DFT results

Within GGA-PBEsol, ordered Ba₀.₅Sr₀.₅HfO₃ [P4/mmm] (-1.2% uniaxial strain along [110]) is found to have a calculated minimum direct band gap of 3.758 eV.

Within GGA-PBE, BaNi₂GeSn [I4mm] (+1% uniaxial strain along [110]) is found to have an average transverse strain of -0.422 %.

Within GGA-PBEsol, Si₂N₂O (disilicon dinitride oxide) [Cmc2₁] (-2.4% biaxial strain in the (001) plane) is found to have an average electron effective mass of 0.46 m₀.

BaSrPbSnO₆ [P3m1] was studied in MACE-MPA-0 (machine-learned potential), where its lowest Γ-point phonon frequency excluding acoustic modes (imaginary reported as negative) equals -132.5 cm^-1.

MgVCrO₄ [Imma] was studied in PET-OMat-S (machine-learned potential), where its isotropic shear modulus μ (Hill approximation) equals 63.13 GPa and its E_Hill equals 167.5 GPa.

MnP-type nickel germanide was studied in GGA-PBEsol, where its D_calc equals 8.312 g/cm^3, its mean nearest-neighbour distance equals 2.324 Å, its unit-cell edge length a equals 5.298 Å, its length of lattice vector b equals 3.460 Å, its lattice parameter c equals 5.726 Å and its average nearest-neighbor distance at the 8-coordinate Ge site equals 2.514 Å. When NiGe (Pnma) is measured, a = 5.381, b = 3.428, c = 5.811 Å (on the paper's own axes).

ordered Zr₀.₅Ti₀.₅GeSe₄ [Immm] was studied in SCAN, where its N(E) within ~0.4 eV of E_F equals 0.377 states/eV per atom.

Within r²SCAN, WMo₂VS₈ [Imm2] is found to have a N(E) within ~0.4 eV of E_F of 0.216 states/eV per atom.

Within PET-OMAD-S (machine-learned potential), GeSi₂ [P3m1] (-1.6% biaxial strain in the (11-20) plane) is found to have a ΔE vs. the undeformed cell of 5.577 meV per atom and an average in-plane stress (σ_xx + σ_yy)/2 (tensile > 0) of -2.681 GPa.

Within HSE06@PBE, ordered Sn₀.₅Ge₀.₅O₂ [C2/m] (on the lattice of SnSiO4) is found to have a calculated band-gap energy of 4.11 eV.

Ag₂CrSiO₅ [P4/nmm] was studied in PBE+U, where its maximum atom-resolved spin moment equals 2.820 Bohr magnetons.

α-SnCN₂H₅I₃ [Amm2] (+3% uniaxial strain along [010]) was studied in LDA, where its hole effective mass (harmonic mean over directions) equals 0.053 m₀, its ΔE vs. the undeformed cell equals 0.535 meV per atom and its σ (uniaxial, tension positive) equals 0.355 GPa.

CoNiAl₂ [P2/m] (-0.75% biaxial strain in the (010) plane) was studied in MACE-MPA-0 (machine-learned potential), where its mean atomic volume equals 12.2 Å³ per atom.

Within r²SCAN, InSnTe₂ [P4/mmm] (-0.5% biaxial strain in the (001) plane) (remark: without LO-TO splitting) is found to have a maximum zone-center phonon frequency (no LO-TO splitting) of 94 cm^-1.

rutile hafnia [P4₂/mnm] was studied in GGA-PBEsol, where its calculated band-gap energy equals 3.80 eV. When HfO2 (monoclinic, P21/c) is measured, the band gap is 5.7 eV.

HfGeO₄ (hafnium germanate) [Pmn2₁] was studied in r²SCAN, where its average electron effective mass equals 0.39 m₀.